DFT results

Rh5Cr3 [Cmmm, #65]
functional: r2SCAN
magnetization: 0.17 T
P(EF): 11 %

Ru2PuYb [R-3m, #166]
functional: r2SCAN
magnetization: 0.48 T
P(EF): 68 %

Y4TiCo5 [P4/mmm]
functional: r2SCAN
magnetization: 0.16 T
P(EF): 23 %

MoFeCoNi [I-4m2]
functional: r2SCAN
magnetization: 0.72 T
P(EF): 13 %

Rh5Ga2Sb [Pbam]
functional: r2SCAN
magnetization: 0.025 T
P(EF): -5 %

PuZrN2Te [P21/m]
functional: r2SCAN
magnetization: 0.48 T
P(EF): 99 %

Cu2MoBr6 [C2/m]
functional: r2SCAN+U+rVV10
magnetization: 0.050 T
P(EF): -100 %

FeGdNaH6 [F-43m, #216]
functional: r2SCAN
magnetization: 1.02 T

Sr8As3P2 [Cmmm, #65]
functional: r2SCAN+rVV10
magnetization: 0.025 T
P(EF): 47 %

Hf2InBa3O9 [P-3m1, #164]
functional: r2SCAN
magnetization: 0.052 T
P(EF): -94 %

BiPtNi [P-3m1, #164]
functional: r2SCAN+rVV10
magnetization: 0.072 T
P(EF): -16 %

Pa2ICl8 [C2/m]
functional: r2SCAN+rVV10
magnetization: 0.030 T

Sr3LaMg4 [P4/mmm]
functional: r2SCAN
magnetization: 0.018 T
P(EF): 2 %

Co9V2Nb [P4/mmm, #123]
functional: r2SCAN
magnetization: 0.48 T
P(EF): -91 %

Pa2Fr2S5 [Cmce, #64]
functional: r2SCAN+rVV10
magnetization: 0.092 T

Yb2BiO2(AsO4) [Cmc21]
functional: r2SCAN
magnetization: 0.020 T
P(EF): -82 %

AlCo3Y2 [R-3m, #166]
functional: r2SCAN
magnetization: 0.45 T
P(EF): -19 %

Hf8Co3Cu [C222]
functional: r2SCAN
magnetization: 0.055 T
P(EF): -3 %

NiCo9Cr2 [P4/mmm, #123]
functional: r2SCAN
magnetization: 0.73 T
P(EF): -81 %

CrInNa2F8 [Cmmm, #65]
functional: r2SCAN+U
magnetization: 0.22 T

AlZnSr2 [P2_1/m, #11]
functional: r2SCAN
magnetization: 0.037 T
P(EF): 22 %

LiMgPdSn-type CoFeVSi
functional: r2SCAN
magnetization: 0.52 T
P(EF): 89 %
experiment: CoFeVSi (alloy, Fm-3m): saturation moment per atom = 0.525 μB (film, 10 K, saturation magnetisation)

Ta2CoSe5 [Cmcm, #63]
functional: r2SCAN+rVV10
magnetization: 0.057 T
P(EF): -58 %

NiCo14Ge [Amm2, #38]
functional: r2SCAN
magnetization: 1.67 T
P(EF): -53 %

GdLiNa2I6 [C2, #5]
functional: r2SCAN+rVV10
magnetization: 0.22 T

RuCoZrSc [P4mm, #99]
functional: r2SCAN
magnetization: 0.074 T
P(EF): 28 %

IrLa5Ge2 [Pnma, #62]
functional: r2SCAN
magnetization: 0.009 T
P(EF): -2 %

Al4IrNi2Co [R-3m, #166]
functional: r2SCAN
magnetization: 0.24 T
P(EF): -21 %

RbK2GdTa2O8 [P-3m1]
functional: r2SCAN
magnetization: 0.32 T

C15 Zn2Zr [Fd-3m, #227]
functional: r2SCAN
magnetization: 0.26 T
P(EF): 12 %
experiment: saturation magnetisation = 0.04 T

KAm(SO4)2 [P-1]
functional: r2SCAN
magnetization: 0.43 T

CrCs4Cl6 [P4/mnc, #128]
functional: r2SCAN+U+rVV10
magnetization: 0.12 T